{"formula": "Pt2Lu5Sb", "sg": "I4/mcm, No. 140", "xc": "r2SCAN", "ρ_calc [g/cm3]": 12.12, "formation energy with respect to competing phases [meV atom⁻¹]": 11, "atomisation energy per atom [eV/atom]": 5.53, "total DOS at the Fermi energy [per eV per atom]": 0.46}
{"formula": "Na3AsS4", "sg": "Cmc21, No. 36", "case": "ion: Na, by: vacancy, directions: 3", "xc": "r2SCAN (on a learned potential's structures, which DFT didn't relax again where its forces were small, with any size correction from that potential's own relaxations)", "sodium vacancy migration energy for three-dimensional diffusion [eV]": 0.05}
{"formula": "GaZn2Se3Br", "sg": "P1, No. 1", "xc": "r2SCAN+rVV10", "ρ_calc [g/cm3]": 5.04, "formation energy with respect to competing phases [meV atom⁻¹]": 17, "atomisation energy per atom [eV/atom]": 3.10}
{"formula": "K3B6O10Br", "sg": "R3m, No. 160", "xc": "r2SCAN", "atomic volume [Å³ per atom]": 13.1, "experimental value": "volume 13.08 Å³/atom (293 K, diffraction)"}
{"formula": "MgLi2Cl4", "sg": "Cmmm, No. 65", "xc": "r2SCAN", "atomic volume [Å³ per atom]": 19.5}
{"formula": "Ga6Zr2H", "sg": "Amm2, No. 38", "xc": "r2SCAN", "atomic volume [Å³ per atom]": 15.6}
{"formula": "InSbO4", "sg": "Cmmm", "xc": "r2SCAN", "electronic contribution to the dielectric constant from r2SCAN": 4.14}
{"formula": "BeKSb", "sg": "P63/mmc, No. 194", "xc": "r2SCAN+rVV10", "E_form [eV/atom]": -0.36}
{"formula": "beta-SnSe", "xc": "r2SCAN+rVV10", "total magnetic moment per atom [Bohr magnetons per atom]": 0.00}
{"formula": "Al2SrGeO6", "sg": "C2, No. 5", "xc": "a learned potential, which relaxed it where DFT didn't", "relaxed volume (MLIP only) [Å³ per atom]": 11.38, "ML-potential formation energy at its own relaxed geometry [eV/atom]": -3.057, "MLIP E_hull (MLIP-relaxed structure) [meV atom⁻¹]": 27}
{"formula": "CuSr2LiO4", "sg": "I4/mmm, No. 139", "xc": "r2SCAN", "calculated E_gap [eV]": 0.74}
{"formula": "ThGeS", "sg": "I4/mmm", "case": "(001) surface", "xc": "r2SCAN+rVV10", "E_vac − EF [eV]": 4.06}